Simulation summary

HfFeAl5 in P4/mmm (at 10 GPa) was studied in BEEF-vdW, where its computed band gap equals 0.00 eV.
C₆H₈Al₂O₄ in No. 2 (uniaxial strain ∥ [001]: +1%) was studied in B1WC, where its computed band gap equals 3.86 eV.
Within HSE, AgBiSe₂ in No. 160 is found to have a computed band gap of 1.66 eV. As measured, AgBiSe2 (P-3m1) has a band gap of 0.6 eV (at an unstated temperature).
Within HSE06+D3, C₄H₉NO₄Se in No. 7 (at 1 gigapascals) is found to have a computed band gap of 5.12 eV.